First-principles data

| formula | space group | case | theory | remark | result | measured |
|---|---|---|---|---|---|---|
| Cd5Be3S7Te | Cm | uniaxial strain ∥ [010]: -1% | hybrid DFT (HSE06) | - | a 13.90 Å; length of lattice vector b 7.736 Å; cell length c 6.420 Å; D_calc 4.527 g/cm³; mean NN distance 2.271 Å; d_min(Be–first shell) 2.060 Å | - |
| CdZnSnO4 | Pmma | - | DFT (PBEsol) | - | me* 0.15 m_0 | - |
| Ti2SnS3Se3 | P3m1 | uniaxial strain ∥ [1-100]: -1.5% | LAK | doubtful: differences from other cells or methods may come from unequal k-meshes, smearings or other settings | DOS near EF (about ±0.2 eV) 0.121 states/eV per atom | - |
| VMnIrCo | Pmmm | - | DFT (LDA) | - | bulk modulus B0 296 GPa | - |
| TaZnTl2 | P4/mmm | - | optB88-vdW | - | theoretical band-gap energy 0.00 eV | - |
| Cu6MgGe | Amm2 | - | PET-OMat-S (machine-learned potential) | - | isotropic aggregate VS 2.040 km s⁻¹; Debye temperature ΘD from the average sound velocity 291.4 K | - |
| FrAgCu2S2 | C2/m | - | DFT (PBEsol) | - | G_VRH 8.72 GPa; VRH-averaged elastic modulus E 22.37 GPa; ν (Hill average) 0.283; longitudinal sound velocity vl (polycrystalline) 2.378 km s⁻¹; isotropic aggregate VS 1.309 km s⁻¹ | - |
| delafossite silver indium oxide | - | shear strain of +3.6% between the [11-20] and [0001] directions | DFT (PBEsol) | - | theoretical band-gap energy 0.25 eV | AgInO2 (R-3m): optical gap = 2.1 eV (from a Tauc plot, at an unstated temperature, by diffuse reflectance, on a powder) |